Calculations on orthorhombic BiSeBr (Pnma) with PBE0@PBE yield a calculated smallest direct gap of 2.829 eV. Experimentally, BiSeBr (Pnma) has a smallest direct gap of 1.54 eV (film, room-temperature photoluminescence peak). With SevenNet-0 (machine-learned potential), we obtain for tetragonal LuScAl2O6 (P4/mmm) (remark: without LO-TO splitting) a highest zone-center phonon frequency of 889 cm⁻¹. With PBEsol, we obtain for orthorhombic LiC (Immm) (-1.2% biaxial strain in the (001) plane) a lattice constant a of 3.530 Å, a lattice constant b of 4.750 Å, a lattice constant c of 5.330 Å, a density of 1.408 g/cm³, a mean distance to the nearest neighbour of 1.709 Å and a shortest distance from C to its first shell of neighbours of 1.257 Å. Measurements on LiC (Immm) find a = 3.652, b = 4.831, c = 5.434 Å (diffraction, on the paper's own axes). Measurements on unstrained LiC (orthorhombic, Immm) find a density of 1.31 g/cm³ (X-ray). Calculations on monoclinic ordered Si0.25Ge0.75O2 (C2) (+1% uniaxial strain along [010]) with r2SCAN yield a hole mass (harmonic mean over directions) of 2.715 m_e, an energy relative to the unstrained cell of 0.070 meV/atom and a uniaxial stress, positive in tension of 0.413 GPa. With PBEsol, we obtain for MnFe2CoNi8 (C2/m) a density of states within about 0.4 eV of the Fermi level of 0.865 states/eV per atom, a spin polarisation near the Fermi level of -41.36 % and a largest spin moment on one atom of 3.086 μB. With PBE, we obtain for anti-NiAs-type NbN a resistivity times mean free path, ρλ (in the basal plane) of 25.58 10⁻¹⁶ Ω m² and a resistivity times mean free path, ρλ (along c) of 17.11 10⁻¹⁶ Ω m². With r2SCAN, we obtain for rhombohedral ordered Ga0.5Al0.5 (R-3m) (+4.5% shear strain between [1-100] and [0001]) a calculated band gap of 0.00 eV. With PBE, we obtain for B2 NiSi (remark: without LO-TO splitting) a highest zone-center phonon frequency of 214 cm⁻¹. Experiment gives NiSi (Pnma) a highest zone-centre phonon of 398 cm⁻¹ (film, Raman scattering at room temperature). Calculations on cubic Fe (Fm-3m) with r2SCAN (remark: doubtful) yield a bulk modulus of 316 GPa. As measured, Fe (α, Im-3m) has a bulk modulus of 168 GPa (300 K). Calculations on NbRu2IrO8 (Cmm2) (-1% uniaxial strain along [001]) with LDA yield a longest distance from Ru to its first shell of neighbours of 2.029 Å and a mean transverse strain of 0.411 %. With MACE-MPA-0+D3(BJ) (machine-learned potential), we obtain for K2ClBr (R-3m) (remark: without LO-TO splitting) a highest zone-center phonon frequency of 150 cm⁻¹. Calculations on tetragonal Mg6CdFeO8 (P4/mmm) with PBE yield a lattice constant a of 4.380 Å, a lattice constant c of 8.656 Å, a density of 4.420 g/cm³, a mean distance to the nearest neighbour of 2.121 Å, a shortest distance from Cd to its first shell of neighbours of 2.190 Å and a longest distance from Cd to its first shell of neighbours of 2.299 Å. With CHGNet 0.3.0 (machine-learned potential), we obtain for Heusler Co2MnGa (Fm-3m) a longitudinal speed of sound in a polycrystal of 5.372 km/s, a transverse speed of sound in a polycrystal of 2.280 km/s and an elastic Debye temperature of 338.1 K. When it is measured, the Debye temperature is 360 K (L21 full Heusler, single crystal, calorimetric, specific heat). Calculations on rock-salt GaP (Fm-3m) with GFN1-xTB (tight binding) yield an energy relative to the zinc blende structure of 348.6 meV/atom. Calculations on a 2D sheet of Bi2GaSbTe6 with PBEsol yield a hole mass (harmonic mean over directions) of 0.444 m_e. Calculations on BaPbSn2O6 (P4/mmm) (+1% uniaxial strain along [001], other dimensions held) with WC yield a mean electron effective mass of 0.19 electron masses. With PET-MAD-S 1.6 (machine-learned potential), we obtain for TaNbC2 (P-6m2) (on the lattice of TaNbN2) a lowest optical phonon at the zone centre (negative if imaginary) of 122.0 cm⁻¹. Calculations on hexagonal LiRuN (P63mc) (+0.8% biaxial strain in the (0001) plane) with PBEsol yield a calculated smallest direct gap of 1.008 eV. Calculations on cubic MgZnGa4O8 (F-43m) with PBEsol yield a hole mass (harmonic mean over directions) of 2.333 m_e. With PBE0, we obtain for zinc-blende GaN (F-43m) a calculated band gap of 3.58 eV. In the lab, it shows a band gap of 3.3 eV (cubic). With GLLB-SC, we obtain for trigonal Sr2PbMgNb2O9 (P-3m1) (remark: doubtful: the k-points may have missed a band edge, or a crossing of bands) a calculated smallest direct gap of 5.432 eV. Calculations on orthorhombic Sn2BiTaO6 (Pmm2) with vdW-DF-C09 yield a calculated band gap of 1.52 eV. With PBE, we obtain for orthorhombic Cu2AlSb (Pmn21) (+1.5% uniaxial strain along [001]) a density of states within about 0.2 eV of the Fermi level of 0.325 states/eV per atom, an energy relative to the unstrained cell of 1.217 meV/atom and a uniaxial stress, positive in tension of 1.417 GPa. With GFN1-xTB (tight binding), we obtain for monoclinic ordered Ga1.5Al0.5O3 (Cm) (+3% biaxial strain in the (001) plane, other dimensions held) an energy relative to the unstrained cell of 17.02 meV/atom and a mean in-plane stress, positive in tension of 7.712 GPa.